DFT results

## orthorhombic WRuCoAl [Pmmm]
r²SCAN results
ΔE$_f$: -0.24 eV per atom

## hexagonal LaPd$_3$Ni$_2$ [P6/mmm]
N12 results
density of electronic states g(E) within roughly 0.2 eV on either side of the Fermi level: 0.981 states/eV per atom
VRH shear modulus G: 54.09 GPa
isotropic Young's modulus in the Voigt–Reuss–Hill (VRH) scheme: 143.4 GPa
elastic tensor component C$_{11}$: 197.1 GPa
elastic tensor component C$_{12}$: 107.2 GPa
elastic tensor component C$_{13}$: 100.2 GPa

## hexagonal YZnAl [P6$_3$/mmc], lattice fixed to that of YZnSn
r²SCAN results
density of electronic states g(E) within roughly 0.4 eV on either side of the Fermi level: 0.601 states/eV per atom

## tetragonal FeRh$_4$AuGa$_2$ [P4/mmm], biaxial ε$_∥$ = +1.5%, (001) plane
LDA results
net magnetic moment μ: 0.52 μB/atom

## trigonal Ni$_5$AgIn$_9$ [P31m]
HSE06 results
ΔE$_f$: -0.21 eV per atom

## Mo3RuIrPt [Amm2]
PET-OMat-S (machine-learned potential) results
VRH shear modulus G: 109.7 GPa
isotropic Young's modulus in the Voigt–Reuss–Hill (VRH) scheme: 288.3 GPa
ν$_H$: 0.314
aggregate compressional wave velocity V$_P$: 5.321 km s⁻¹
isotropic aggregate V$_S$: 2.773 km s⁻¹
elastic Debye temperature θ$_D$: 374.1 K

## tetragonal CaB$_2$Se$_4$ [I4/m]
PBEsol results
m$_h$* (harmonic average over directions): 0.693 m0
VRH shear modulus G: 12.97 GPa
isotropic Young's modulus in the Voigt–Reuss–Hill (VRH) scheme: 34.02 GPa
elastic tensor component C$_{11}$: 55.68 GPa
elastic tensor component C$_{12}$: 18.91 GPa

## N [Immm], at 1.5 GPa
HSE06+D3 results
calculated min. direct gap: 9.465 eV
median energy of optical excitations: 13.64 eV
experiment: N2 (Pa-3): optical gap = 8.5 eV (film, 6 K, VUV absorption)